First-principles data

* ordered Ga$_{0.5}$Al$_{0.5}$N (P3m1, trigonal): PBE+rVV10L frequency of the lowest Γ-point optical mode (negative values denote imaginary frequencies) 181.1 cm^-1
* Pt$_{2}$Cu$_{3}$ (R$\bar{3}$m, rhombohedral): optB88-vdW (remark: doubtful: it includes the strain energy of another functional's geometry) E$_{form}$ -0.05 eV atom⁻¹
* Al$_{3}$Ga$_{3}$P$_{2}$As$_{4}$ (Cm, monoclinic): GFN1-xTB (tight binding) volume per atom 22.4 Å³/atom
* Bi2S3 (R-3m): LDA calculated band gap 0.42 eV [measured: Bi2S3 (Pnma): band gap 1.29 eV (powder, diffuse reflectance)]
* GeHf$_{2}$O$_{6}$ (C222, orthorhombic): r2SCAN0 calculated band gap 6.90 eV
* tetragonal LaVO$_{4}$, +2% (100) biaxial strain: PBE energy difference ΔE with respect to the unstrained lattice 9.062 meV/atom, direction-averaged in-plane stress σ$_{ip}$ (positive for tension) 4.606 GPa
* HfWGeSiO$_{8}$ (P$\bar{1}$, triclinic): TPSS calculated band gap 0.00 eV
* ordered GaSb$_{0.5}$As$_{0.5}$ (P3m1, trigonal): MACE-MPA-0 (machine-learned potential) volume per atom 26.9 Å³/atom
* ordered Sc$_{0.5}$In$_{0.25}$Al$_{0.25}$N (Cmmm, orthorhombic): GW (G₀W₀@PBE) calculated lowest direct bandgap 1.803 eV
* CdMnTe2 (Cm), +0.75% biaxial strain in the (001) plane: mBJ magnetic moment per atom 0.00 Bohr magnetons per atom
* InTe (P63/mmc): LDA volume per atom 34.5 Å³/atom [measured: InTe (Fm-3m): volume 29.22 Å³/atom (diffraction)]
* Y$_{2}$Hf$_{2}$O$_{7}$ pyrochlore, at 4 GPa: PBEsol (remark: without LO-TO splitting) highest optical phonon frequency at Γ 815 cm^-1
* GaAlO$_{3}$ (R3c, rhombohedral), ε_[1$\bar{1}$00] = +1%, uniaxial: PBEsol unit cell dimension a 4.920 Å, cell length c 13.17 Å, theoretical density 5.256 g/cc, avg. NN distance r$_{NN}$ 1.885 Å, shortest O–neighbor distance in the first coordination shell 1.872 Å, first-shell O bond distance (max.) 2.106 Å
* Rb2PtS2 (Immm), -1.5% biaxial strain in the (001) plane: PET-OMAD-S (machine-learned potential) volume per atom 25.1 Å³/atom [measured: unstrained Rb2PtS2 (Immm): volume 26.33 Å³/atom (diffraction)]
* Ta$_{3}$WMo$_{4}$N$_{4}$ (P4mm, tetragonal), +0.75% (001) biaxial strain: PBEsol density of electronic states g(E) within roughly 0.4 eV on either side of the Fermi level 0.324 states/eV per atom, energy difference ΔE with respect to the unstrained lattice 2.662 meV/atom, direction-averaged in-plane stress σ$_{ip}$ (positive for tension) 4.768 GPa
* MgCdAsCl (P$\bar{6}$m2, hexagonal): PET-OMAD-S (machine-learned potential) frequency of the lowest Γ-point optical mode (negative values denote imaginary frequencies) 50.76 cm^-1